Simulation summary

Formula  Symmetry  Case  expt.  Method  Remark  Result
ZrS<sub>2</sub>  R-3m  -  -  rev-vdW-DF2  -  elastic constant C33 34.41 GPa; elastic constant C44 3.34 GPa; Poisson's ratio (Hill average) 0.287
Cu5SnSi  P4/mmm  -3% uniaxial strain along [110]  -  MS1  -  density of states within about 0.2 eV of the Fermi level 0.277 states/eV per atom
In<sub>4</sub>AlAs<sub>5</sub>  Cm  +1.5% (100) biaxial strain, out-of-plane dimension fixed  -  HSE06  -  theoretical band gap 0.61 eV
In<sub>4</sub>Ga<sub>2</sub>P<sub>3</sub>As<sub>3</sub>  P-4m2  -  -  SG4  without LO-TO splitting  highest zone-center phonon frequency 333 cm-1
Ge<sub>3</sub>Bi<sub>2</sub>Te<sub>6</sub>  R3m  under an applied pressure of 6 GPa  -  rVV10  -  density of states within about 0.4 eV of the Fermi level 0.274 states/eV per atom
Gd<sub>2</sub>CuO<sub>4</sub>  I4/mmm  -  volume 12.75 Å³/atom (diffraction)  PBEsol  -  volume 12.5 Å³/atom
Cd<sub>2</sub>SnGeAs<sub>4</sub>  I-42m  +4.5% [110]/[001] shear strain  -  PBEsol  -  density of states within about 0.2 eV of the Fermi level 0.114 states/eV per atom; energy relative to the unstrained cell 5.354 meV/atom; shear stress 1.422 GPa
Ti<sub>2</sub>S<sub>3</sub>  R-3  ε_[11-20] = +3%, uniaxial  -  HSE06  -  volume 17.7 Å³/atom